Calculated properties

## GeCo (110) (Pm-3m, cubic), 10.4 Å film
LDA results
net magnetization: 0.21 μ_B/atom

## IrRu2Fe6Ni3 (Cmmm)
GGA-PBEsol results
net magnetization: 1.33 μ_B/atom

## TiIrBr6 (C2, monoclinic), 2D sheet, 1 layer
HSE results
net magnetization: 0.12 μ_B/atom

## Sn2FeTaO6 (Fm-3m)
GGA-PBEsol results
remark: not the ground state
net magnetization: 0.49 μ_B/atom

## Mn3Ge (Pm-3m, cubic)
GGA-PBE results
net magnetization: 1.27 μ_B/atom
experimental value: Mn3Ge (D0_22, I4/mmm): saturation moment per atom 0.23 μB (298 K, composition Mn3.4Ge)

## Mn3AlC (Pm-3m)
AM05 results
net magnetization: 0.80 μ_B/atom
experimental value: saturation moment per atom 0.756 μB

## MnCoF4, (100)-cut slab, about 10 Å thick ({110} on the underlying tetragonal axes), with H for the outermost F
GGA-PBEsol results
net magnetization: 1.26 μ_B/atom

## FeCoNi, (001) film, about 12 Å thick (on the ordered crystal's own axes), with Mo for the outermost Fe
BLYP results
net magnetization: 0.95 μ_B/atom

## bcc Fe (Im-3m)
GGA-PBE results
net magnetization: 2.19 μ_B/atom
experimental value: saturation moment per atom 2.2 μB (bcc)

## FePtNi (11-20) (P3m1, trigonal), 4.0 Å film
LDA results
net magnetization: 1.36 μ_B/atom

## TiFeS2 (10-10) (P-3m1, trigonal), 8.7 Å film
GGA-PBE results
net magnetization: 0.57 μ_B/atom

## Pt2Co3Ni3 (C2/m, monoclinic)
LDA (VWN) results
remark: doubtful
net magnetization: 0.97 μ_B/atom

## ScTaFeCo (110) (P4mm, tetragonal), 6.5 Å film
GGA-PBE results
remark: doubtful
net magnetization: 0.04 μ_B/atom

## FeCo3 (C2/c), (001) surface, 4.0 Å film
GGA-PBEsol results
net magnetization: 1.90 μ_B/atom

## theophrastite (H2NiO2), 2D sheet, 2 layers
HSE03 results
net magnetization: 0.40 μ_B/atom

## NiIn2O4 (Fd-3m)
GGA-PBE results
net magnetization: 0.29 μ_B/atom

## elemental ruthenium (Ru), (001)-cut slab, about 10 Å thick, with Co for the outermost Ru
GGA-PBEsol results
net magnetization: 0.60 μ_B/atom

## inverse Heusler Mn2RuSi (110), 8.1 Å film
GGA-PBEsol results
remark: doubtful
net magnetization: 0.87 μ_B/atom

## MnFe2 (001) (Fmmm, orthorhombic), 17.8 Å film
GGA-PBEsol results
net magnetization: 1.69 μ_B/atom

## Ba2FeNbO6 (Pmm2)
GGA-PBE results
remark: not the ground state
net magnetization: 0.41 μ_B/atom

## CoAl (C2/m)
GGA-PBE results
net magnetization: 0.15 μ_B/atom

## MnZn3 (0001) (P6_3/mmc, hexagonal), 8.7 Å film
vdW-DF results
net magnetization: 0.90 μ_B/atom

## WCo (11-20) (P-6m2, hexagonal), 4.0 Å film
GGA-PBE results
net magnetization: 0.69 μ_B/atom

## CdI2-type manganous iodide, 2D sheet, 1 layer
rev-vdW-DF2 results
remark: not the ground state
net magnetization: 1.67 μ_B/atom

## Co5NiCu2 (P2/m, monoclinic)
GGA-PBE results
net magnetization: 1.05 μ_B/atom

## hcp cobalt metal (0001) (P6_3/mmc, hexagonal), 6.0 Å film
GGA-PBEsol results
net magnetization: 1.72 μ_B/atom

## L12 FeNi3
TPSS results
net magnetization: 1.20 μ_B/atom
experimental value: saturation moment per atom 1.22 μB (single crystal, 300 K, atomically ordered, volume magnetization)

## Mn2CoPd (P4/mmm, tetragonal)
r²SCAN results
net magnetization: 2.31 μ_B/atom

## PtNi (C2/m, monoclinic)
GGA-PBE results
net magnetization: 0.52 μ_B/atom
experimental value: Ni0.5Pt0.5 (alloy, Fm-3m): saturation moment per atom 0.22 μB (average moment per atom)

## Fe3Sn (110) (Fm-3m, cubic), 8.4 Å film
r²SCAN results
net magnetization: 1.99 μ_B/atom

## MnFePtGa (F-43m), (110) surface, 6.3 Å film
GGA-PBE results
net magnetization: 1.52 μ_B/atom

## PdNi5 (P2/m)
vdW-DF-cx results
net magnetization: 0.59 μ_B/atom